Crystal	Space group	Case	Functional	Remark	Total magnetic moment per atom [μB per atom]	experiment
Co2NiAl	Pmmm	-	GGA-PBE	-	0.66	-
MnTe	Cmc21	-0.75% uniaxial strain along [010]	HSEsol	-	0.00	-
Ba3Os2MnO9	P3m1	-	r²SCAN	-	0.35	-
FePd6Ag	P4/mmm	-	LDA	-	0.56	-
MnCoAs6P2	P-31c	-	GGA-PBE	-	0.11	-
spinel CoNi2O4	Fd-3m	-	r²SCAN	-	0.71	-
Ho2O2Se	P-3m1	-	LAK	-	1.60	-
hexagonal DyH3O3	-	-	r²SCAN	-	0.71	net moment = 1.37 μB/atom (along c, by magnetisation measurements, on a single crystal)
NiCu	Pm-3m	-	WC	doubtful	0.11	-
CrVO4-type PVO4	Cmcm	-1.5% biaxial strain in the (001) plane	r²SCAN	-	0.33	-
MnSe2O6	P21/c	-1.5% uniaxial strain along [001]	GGA-PBEsol	-	0.33	-
LaFeO3	R-3c	spins ferromagnetic	LDA	-	0.64	LaFeO3 (orthorhombic perovskite, Pnma): saturation moment per atom = 0.0088 μB (single crystal, in a saturating field, weak ferromagnetic moment of canted antiferromagnet, bulk)
MnCoB8	P2/m	+1.5% biaxial strain in the (001) plane	vdW-DF-cx	-	0.06	-
DyNiSb	F-43m	-	GGA-PBE	-	1.66	-
FeS	P4/nmm	-	WC	not the ground state	0.65	-
Ti3CrN4	Pm-3m	-	HSE06	-	0.32	-
MoSn2S6	C2/m	-	HSE06	-	0.22	-
FeNiCdZn	Pmm2	-1.2% biaxial strain in the (001) plane	revPBE	-	0.76	-
TiMoCo4	Pmma	-	GGA-PBEsol	-	0.24	-
BaCo2Bi2O	P4/mmm	-2.25% biaxial strain in the (001) plane, other dimensions held	GGA-PBEsol	-	0.49	-
LiCo3O6	C2/m	-1% biaxial strain in the (001) plane	vdW-DF-C09	-	0.20	-
ordered AgCoAl0.5Ga0.5O3	Pmm2	spins ferromagnetic	HSEsol	-	0.50	-
Mo2Co	Fm-3m	-	r²SCAN	not the ground state; doubtful	0.48	-
TiCoGe	P-62m	-0.75% biaxial strain in the (0001) plane	GGA-PBEsol	-	0.00	-
PbRuO3	Pm-3m	-	RPBE	-	0.38	-
CdCeRu2O6	R32	at 2 GPa	GGA-PBEsol	-	0.19	-
double perovskite Ba2ZnOsO6	-	at 3 GPa	HSE03	-	0.20	-
FePt	Pm-3m	on the lattice of FeCo	GGA-PBEsol	-	1.42	unstrained FePt (P4/mmm): saturation moment per atom = 1.7 μB (magnetization)
Fe4STe3	Amm2	-	PW91	-	0.87	-
TaVSn2S6TeSe	P3m1	+1.6% biaxial strain in the (0001) plane	rVV10	-	0.10	-
ordered FeGe0.25Si0.75	R3	+1% biaxial strain in the (0001) plane	GGA-PBE	-	0.48	-
Cd2V4O9F2	Cm	-	PBE+U	-	0.23	-